r2SCAN+rVV10 run on Hf4MnBi2 in I4/mcm, tetragonal finished: volume = 22.6 Å³/atom
DFT (PBEsol) run on Rb3CaNb4(PO4)8 in P1, triclinic finished: volume = 15.8 Å³/atom
r2SCAN+rVV10 run on InSbSe in C2/m finished: volume = 28.5 Å³/atom
DFT (r2SCAN) run on Pd3PtS4 in P42/m, tetragonal finished: volume = 17.3 Å³/atom
r2SCAN+rVV10 run on ordered HgTe0.75Se0.25 in P-4m2, tetragonal finished: volume = 33.3 Å³/atom
DFT (r2SCAN) run on Th4Ge3Sb in Cmmm, orthorhombic finished: volume = 29.4 Å³/atom
r2SCAN+rVV10 run on Pt3Bi4Te2 in P21, monoclinic finished: volume = 25.1 Å³/atom
DFT (r2SCAN) run on LaCu3 in Cmcm, orthorhombic finished: volume = 17.6 Å³/atom
DFT (r2SCAN) run on Hf3GeN in Pm, monoclinic, spin-unpolarized finished: volume = 16.3 Å³/atom
DFT (r2SCAN) run on InGeO3 in P-31m, trigonal finished: volume = 14.6 Å³/atom
DFT (r2SCAN) run on Y2Co3Ge5 in Ibam, orthorhombic finished: volume = 16.1 Å³/atom
r2SCAN+rVV10 run on Cd11Zn4IrTe16 in I-42m finished: volume = 32.4 Å³/atom
r2SCAN+rVV10 run on La3Ga5SnO14 in P321 finished: volume = 13.2 Å³/atom; vs measured: volume 13.19 Å³/atom (diffraction)
DFT (r2SCAN) run on YPt2Zn3 in P6/mmm, hexagonal finished: volume = 17.0 Å³/atom
r2SCAN+rVV10 run on KCu2Se2 in I4/mmm, tetragonal finished: volume = 20.9 Å³/atom; vs measured: KCu2Se2 (Fmmm): volume 21.91 Å³/atom (diffraction)
DFT (r2SCAN) run on Ta5W2 in R-3m finished: volume = 17.3 Å³/atom
DFT (PBEsol) run on TiRuGe in Ima2, orthorhombic finished: volume = 14.6 Å³/atom
DFT (r2SCAN) run on Ta2Nb4C5 in C2/m, monoclinic finished: volume = 12.2 Å³/atom
HSEsol run on CsPbBr2Cl in Cmcm, orthorhombic finished: volume = 36.2 Å³/atom
DFT (r2SCAN) run on Sr4ZrRu3O12 in C2/m finished: volume = 13.2 Å³/atom
r2SCAN+rVV10 run on LiCuInGaTe4 in I-4, tetragonal finished: volume = 29.6 Å³/atom
r2SCAN+rVV10 run on P2S7 in P21/c, monoclinic finished: volume = 24.5 Å³/atom
DFT (r2SCAN) run on AgZn4 in Immm, orthorhombic finished: volume = 14.8 Å³/atom
DFT (r2SCAN) run on Hf27Zr26TaN54 in P-1, triclinic finished: volume = 11.8 Å³/atom
DFT (r2SCAN) run on FePd7 in Fm-3m, cubic finished: volume = 14.7 Å³/atom
r2SCAN+U run on Na2Cu5Si4O14 in P-1 finished: volume = 11.8 Å³/atom
DFT (r2SCAN) run on Pd2CuIn in I4/mmm, tetragonal finished: volume = 15.2 Å³/atom
DFT (r2SCAN) run on Dy6RuCd5 in Cmmm, orthorhombic finished: volume = 24.4 Å³/atom
DFT (r2SCAN) run on RaSn3O4 in P-62c, hexagonal finished: volume = 20.4 Å³/atom
DFT (r2SCAN) run on Cs4Ca3F10 in I4/mmm finished: volume = 19.7 Å³/atom
r2SCAN+rVV10 run on Sr2CdTeO6 in Fm-3m, cubic finished: volume = 13.7 Å³/atom
hybrid DFT (HSE06) run on ordered AgIn0.5Ga0.5O2 in P2/m, monoclinic finished: volume = 13.4 Å³/atom